r²SCAN gives the Ti-Mo-Sn compound TiMo$_{3}$Sn$_{2}$ [P3m1, trigonal] a V/N of 21.7 Å3/atom.
r2SCAN+rVV10 gives ordered AlSb$_{0.8}$P$_{0.2}$ [Cc, monoclinic] a net magnetic moment μ of 0.00 μB per atom.
r²SCAN predicts that MnFe$_{3}$N$_{4}$ (manganese iron nitride) [P$\bar{4}$3m, cubic] has a density ρ of 5.32 g/cc, a cohesion energy of 4.76 eV/atom and a N(E$_{F}$) of 0.321 per eV per atom.
r2SCAN+rVV10 predicts that W$_{3}$S$_{7}$ (tungsten sulfide) [C2, monoclinic] has a formation enthalpy of -0.81 eV/atom.
r2SCAN+rVV10 gives Sr5As2S2 [P21/c] a density ρ of 4.13 g/cc, an energy above the convex hull of competing phases of 17 meV per atom and a cohesion energy of 4.29 eV/atom.
HSE06 predicts that La$_{2}$Re$_{3}$O$_{9}$ (lanthanum rhenium oxide) [P$\bar{3}$c1, trigonal] has a maximum on-site magnetic moment of 1.35 μB, a magnetization of 0.00 T and a magnetic energy difference ΔE = E$_{other}$ − E$_{FM}$ (lowest-energy other order) of -415 meV per magnetic atom.
PBEsol predicts that B20 FeGe has a maximum on-site magnetic moment of 1.09 μB, a magnetization of 0.49 T, a spin polarization ratio at the Fermi energy (absolute value) of 82 % and a magnetic energy difference ΔE = E$_{other}$ − E$_{FM}$ (lowest-energy other order) of 24 meV per magnetic atom. Experimentally, it has an ordered moment of 1 μB (cubic B20, for Fe, quoted from earlier work) and a saturation moment per atom of 0.5 μB (B20, bulk, field-saturated helimagnet).
r²SCAN gives the (10-13) surface of Re2FeB [P63/mmc] a surface formation energy of 2.11 J/m².
r²SCAN gives ordered Hg$_{0.5}$Zn$_{0.5}$As [P4$_{2}$/m, tetragonal] a density ρ of 6.36 g/cc, an energy above the convex hull of competing phases of 129 meV per atom and a cohesion energy of 1.96 eV/atom.
r²SCAN predicts that Pt$_{2}$NiScLa$_{2}$C$_{4}$ [Pm, monoclinic] has a V/N of 16.3 Å3/atom.
r²SCAN predicts that an Al$_{2}$CO(121) slab [Pna2$_{1}$, orthorhombic] has a surface formation energy of 1.97 J/m².
r²SCAN gives Ti$_{2}$Mn$_{3}$Si (titanium manganese silicide) [R$\bar{3}$m, rhombohedral] a formation enthalpy of -0.37 eV/atom.
HSE06 predicts that TaMn$_{2}$Ba$_{4}$SbO$_{11}$F [Cm, monoclinic] has a calculated VBM–CBM gap of 1.46 eV.
r2SCAN+rVV10 gives ZnBe$_{4}$Te$_{5}$ (zinc beryllium telluride) [P4$_{2}$/mmc, tetragonal] a V/N of 23.6 Å3/atom.
r²SCAN predicts that the Cr-Ir-Ag compound CrIr$_{2}$Ag [Pmma, orthorhombic] has a maximum on-site magnetic moment of 2.83 μB, a magnetization of 0.00 T, a spin polarization ratio at the Fermi energy (absolute value) of 0.00 % and a magnetic energy difference ΔE = E$_{other}$ − E$_{FM}$ (lowest-energy other order) of -136 meV per magnetic atom.
r²SCAN gives Fe$_{3}$B$_{2}$ (iron boride) [P4/mbm, tetragonal] a shear modulus of 159 GPa and an E of 389 GPa.
r²SCAN predicts that a Cs$_{4}$CNCl$_{3}$(311) slab [Aem2, orthorhombic] has a surface formation energy of 0.17 J/m².
r²SCAN gives the Pt-Cd compound PtCd$_{4}$ [R$\bar{3}$m, rhombohedral] (nonmagnetic calculation) a density ρ of 9.08 g/cc, a cohesion energy of 2.09 eV/atom and a N(E$_{F}$) of 0.405 per eV per atom.
HSE06 gives ordered ZnSe$_{0.875}$S$_{0.125}$ [F$\bar{4}$3m, cubic] a calculated VBM–CBM gap of 2.39 eV.
AFQMC on cohesion (with the RPA's size correction) predicts that Ba2ZrTiO6 [Fm-3m] has an auxiliary-field QMC cohesive energy E$_{coh}$ of 6.65 eV/atom and a relative correlation contribution to the cohesive energy of 37 %.
r²SCAN gives La$_{5}$Ni$_{2}$As (lanthanum nickel arsenide) [P4/mmm, tetragonal] a V/N of 29.3 Å3/atom.
r²SCAN gives the Co-Pt-Ga compound Co$_{4}$Pt$_{4}$Ga [I4/mmm, tetragonal] a bulk modulus B$_{0}$ of 219 GPa.
HSE06 gives Be$_{3}$B$_{6}$C$_{2}$ [R$\bar{3}$c, rhombohedral] a calculated VBM–CBM gap of 0.00 eV.
r²SCAN predicts that ZrReSi (zirconium rhenium silicide) [P$\bar{6}$2m, hexagonal] has a formation enthalpy of -0.83 eV/atom.